RuGa2 in Fddd, +0.75% biaxial strain in the (001) plane / MACE-MPA-0 (machine-learned potential) / E_strain: 1.217 meV/atom / average in-plane stress (σ_xx + σ_yy)/2 (tensile > 0): 1.778 GPa
AgGaSTe in Cc / r2SCAN+D3(BJ)+SOC / average volume per atom: 25.3 Å3/atom
Ca2YZn3 in P4/mmm / DFT-r2SCAN / formation energy: -0.29 eV per atom
NaBeAs in P-6m2, lattice fixed to that of NaBeP / ωB97X / calculated band gap: 5.29 eV
RuIrGeSi in P4mm / PET-OMat-S (machine-learned potential) / average volume per atom: 13.8 Å3/atom
Be3Hg2SSe4 in R3m / DFT-PBEsol / calculated band gap: 0.00 eV
Ge2AlGa3O8 in P1 / DFT-PBEsol / Hill-averaged shear modulus G_H: 24.31 GPa / E_Hill: 62.23 GPa / highest Γ-point phonon frequency of the simulation cell: 910.7 cm-1 / mixing enthalpy with respect to Ama2 GeGa2O4 and Ama2 GeAl2O4: 2.174 meV/atom / Hill-averaged Poisson ratio: 0.280 / polycrystalline longitudinal sound velocity: 4.349 km/s
SbInSe3 in P2_1/m / PET-OMAD-S (machine-learned potential) / softest optical mode frequency at q = 0 (negative if unstable): 49.12 cm-1
HfGaSe in P4/nmm / DFT-PBEsol / elastic constant C33: 204.7 GPa / elastic constant C44: 75.20 GPa / direction-averaged Drude plasma frequency: 4.728 eV / in-plane Drude plasma frequency: 5.617 eV / intraband plasma frequency ω_p (E ∥ c): 1.988 eV / ρ_0λ averaged over transport directions: 15.17 10⁻¹⁶ Ω m²
Be4CdTe5 in I-4m2, uniaxial strain ∥ [001]: +1.6%, transverse dimensions constant / DFT-HSE06 / calculated lowest direct bandgap: 2.559 eV / E_strain: 1.843 meV/atom / uniaxial stress σ (positive in tension): 1.489 GPa
LaAuPd2 in R3m / SevenNet-0 (machine-learned potential) / softest optical mode frequency at q = 0 (negative if unstable): 41.55 cm-1
LuOH in R-3m / MS0 / harmonic mean of the directional hole effective masses: 0.790 mₑ
TiTa2W5 in I4/mmm / DFT-PBEsol / formation energy: -0.07 eV per atom
zirconium molybdate in C2/c, -1% axial strain in the [100] direction / HISS / calculated band gap: 5.06 eV
WMo2 in Fmmm, lattice fixed to that of NbMo2 / DFT-r2SCAN / softest optical mode frequency at q = 0 (negative if unstable): 127.3 cm-1
La2Ir2Ni in Immm, +4.5% biaxial strain in the (001) plane / DFT-HSE06 (remark: without LO-TO splitting) / maximum zone-center phonon frequency (no LO-TO splitting): 189 cm-1
Cs3SO4F in P-43m / PBEsol+D4 / CBM effective mass: 0.45 mₑ
In3Ga2P2Sb3 in R3m, uniaxial strain ∥ [0001]: +1%, transverse dimensions constant / DFT-r2SCAN / average nearest-neighbor distance ⟨d_NN⟩: 2.626 Å / distance from antimony to the closest atom in its first coordination shell: 2.655 Å / longest Sb bond length in the first coordination shell: 2.841 Å
ScIn3GaN5 in R3m, ε_biax = -0.75% in the (0001) plane / PET-MAD-S 1.6+D3(BJ) (machine-learned potential) / E_strain: 1.479 meV/atom / average in-plane stress (σ_xx + σ_yy)/2 (tensile > 0): -2.233 GPa
AuCuInGaSe4 in I-4 / DFT-PBEsol / formation energy: -0.35 eV per atom
Sr2CuAgF8 in Fmmm / SevenNet-l3i5 (machine-learned potential) / Hill-averaged shear modulus G_H: 22.55 GPa / E_Hill: 59.83 GPa / highest Γ-point phonon frequency of the simulation cell: 417.9 cm-1 / mixing enthalpy with respect to I4/mcm SrAgF4 and I4/mcm SrCuF4: 8.628 meV/atom / Hill-averaged Poisson ratio: 0.326 / polycrystalline longitudinal sound velocity: 4.422 km/s
Y2VIr3 in R-3m / DFT-r2SCAN / average volume per atom: 17.7 Å3/atom
SnP in C2/m / rVV10 / softest optical mode frequency at q = 0 (negative if unstable): 51.07 cm-1
Ba2ZnGa in P4/mmm / DFT-HSE06 / elastic constant C13: 13.99 GPa / elastic constant C33: 40.26 GPa / elastic constant C44: 20.46 GPa / Hill-averaged Poisson ratio: 0.200 / polycrystalline longitudinal sound velocity: 3.046 km/s / shear sound speed (polycrystalline): 1.865 km/s
In4P3Te in Pm-3m / DFT-HSE06 / electronic density of states near the Fermi level (within about 0.4 eV): 0.254 states/eV per atom
HfPdGe in F-43m, lattice fixed to that of TiPdGe / vdW-DF2 / softest optical mode frequency at q = 0 (negative if unstable): 170.1 cm-1
La4NiAl3 in Pmm2, lattice fixed to that of La4NiGa3 / DFT-r2SCAN (remark: without LO-TO splitting) / maximum zone-center phonon frequency (no LO-TO splitting): 358 cm-1
magnesium telluride in R3m, ε_biax = +0.5% in the (0001) plane / DFT-r2SCAN / average volume per atom: 34.0 Å3/atom [expt.: unstrained MgTe (P63mc): volume 33.00 Å³/atom (diffraction)]
Mg3Ir2PdIn3 in P-62m / SevenNet-l3i5 (machine-learned potential) / bulk elastic modulus: 107 GPa
delafossite AgInO2 in R-3m / DFT-HSE06 / calculated lowest direct bandgap: 2.614 eV [expt.: smallest direct gap 3.0 eV (3-layer polytype, powder, diffuse reflectance)]
CsLi2As in R-3m / MACE-MPA-0 (machine-learned potential) / formation energy: -0.60 eV per atom
ordered Ta3Te1.5S0.5 in Amm2, uniaxial strain ∥ [010]: -3%, transverse dimensions constant / rVV10 (remark: doubtful) / E_strain: 14.10 meV/atom